DFT results

DFT (PBEsol) gives Sn3Ge5 (space group P-43m) a N(E) within ~0.2 eV of EF of 0.059 states/eV per atom.

optPBE-vdW gives MoZn (space group I4/mmm) ((100) biaxial strain, ε = -2%) a N(E) within ~0.2 eV of EF of 0.399 states/eV per atom.

DFT-LDA gives CdZnSe2 (space group Pna21) (on the lattice of CdZnS2) a computed smallest direct gap of 1.300 eV. When unstrained CdZnSe2 (alloy, F-43m) is measured, the band gap is 2.1 eV (experimental value quoted from Adachi's 2009 compilation).

PET-OMat-S (machine-learned potential) predicts that MnCo2Al5 (space group I4/mmm) has a C44 of 85.45 GPa, a Voigt-Reuss-Hill Poisson ratio ν_VRH of 0.248, a polycrystalline longitudinal sound velocity of 6.940 km s⁻¹, an isotropic aggregate VS of 4.017 km s⁻¹ and a Debye temperature from elastic constants of 562.8 K.

MS-PBEl predicts that Fe5Ge2 (space group C2/m) (spin-restricted) (remark: doubtful: it includes the strain energy of another functional's geometry) has a ΔE relative to the FM-initialized calculation of 409.1 meV per Fe atom.

DFT (PBEsol) gives Ta4Rh4As3P (space group Pm) a N(E) within ~0.4 eV of EF of 0.600 states/eV per atom.

AM05 gives Na2H2Te (space group C2/c) an E_f of -0.54 eV/atom.

r²SCAN+rVV10 predicts that Hf2CrNi (space group P4/mmm) has a magnetic moment of 0.39 μ_B/atom.

PBEsol+DMFT gives TcPdO4 (space group P21/c) ((001) biaxial strain, ε = +3%) a largest local d moment surviving at long times in the paramagnet of 0.585 μB, a largest equal-time local magnetic moment of any d shell of 1.812 μB and a quasiparticle mass enhancement of 1.582.

r2SCAN meta-GGA predicts that HfMnCoSn (space group F-43m) (in the TiMnCoSn lattice) (remark: doubtful: the run may have ended in a false, metastable or unconverged electronic or spin state) has a N(E) within ~0.2 eV of EF of 1.409 states/eV per atom, an average band velocity magnitude at EF of 1.815 10⁵ m/s, a spin polarisation near the Fermi level of -67.05 %, a C11 of 160.0 GPa, a C12 of 300.4 GPa and a C44 of -493.7 GPa.

DFT-LDA gives Sn4TeS7 (space group P3m1) (remark: doubtful: it includes the strain energy of another functional's geometry) an E_f of -0.45 eV/atom.

r2SCAN meta-GGA predicts that Sb6TeSe3 (space group Pm) ((100) biaxial strain, ε = +2.4%) has an average volume per atom of 30.6 Å³/atom.

PET-MAD-S 1.6 (machine-learned potential) gives Ca2MgAg4Zn3 (space group P-4m2) (remark: without LO-TO splitting) a highest Γ-point phonon frequency of 232 cm-1.

r2SCAN meta-GGA predicts that FeCo2Ge (space group P4/mmm) (-1.6% biaxial strain in the (001) plane) has a N(E) within ~0.2 eV of EF of 0.319 states/eV per atom, an average band velocity magnitude at EF of 5.278 10⁵ m/s, a spin polarisation near the Fermi level of 10.54 % and a maximum local spin moment of 2.994 μB.

DFT (PBEsol) gives PdAl2 (space group Fm-3m) (pressure: 8 GPa) a N(E) within ~0.2 eV of EF of 0.370 states/eV per atom and an average band velocity magnitude at EF of 10.76 10⁵ m/s.

r²SCAN+rVV10 gives SnSi4O9 (space group C2) (pressure: 3 GPa) a hole effective mass (harmonic mean over directions) of 2.583 mₑ.